Calculated properties

cubic sodium sulphide by HSE06 hybrid DFT → calculated band gap Eg 3.6 eV
titanium(II) sulfide (TiS) (#187) by DFT (PBE) → volume 15 Å^3/atom; vs measured: TiS (R-3m): volume 14.86 Å³/atom (diffraction)
zinc(II) oxide (ZnO) by DFT (PBEsol) → lattice parameter a 3.238 Å, unit cell dimension c 5.226 Å, density 5.698 g/cm³, nearest-neighbor distance averaged over all atoms 1.973 Å, min. O–1NN distance 1.973 Å, longest O–X distance (X = first-shell neighbor) 1.980 Å; vs measured: a = 3.249, c = 5.207 Å (wurtzite, 300 K), density 5.68 g/cm³ (hexagonal (6mm), single crystal)
TiO2 (Pnma) by HSE03 → calculated direct gap Eg,dir 4.584 eV; vs measured: TiO2 (anatase, I41/amd): smallest direct gap 3.5 eV